Computed values

Q: What does PBE give for orthorhombic AlGaPSb (Pmm2)?
A: The calculated smallest valence-to-conduction band gap at the same k-point is 0.339 eV.

Task: estimate the PW91 result for hexagonal HfSiC₂ (P6₃mc).
Answer: calculated smallest valence-to-conduction band gap at the same k-point 1.087 eV

Task: estimate the r²SCAN result for cubic GaNbSr₂O₆ (Fm3̄m).
Answer: calculated smallest valence-to-conduction band gap at the same k-point 3.715 eV
Experimentally, GaNbSr2O6 (I4/m) has a band gap of 3.8 eV (powder, diffuse reflectance).

Q: What does GW (G0W0 from PBEsol) give for ZrTiO4 (P-4m2)?
A: The calculated smallest valence-to-conduction band gap at the same k-point is 4.093 eV.
Experimentally, ZrTiO4 (alloy, Pbcn) has a band gap of 3.65 eV (diffuse reflectance at room temperature).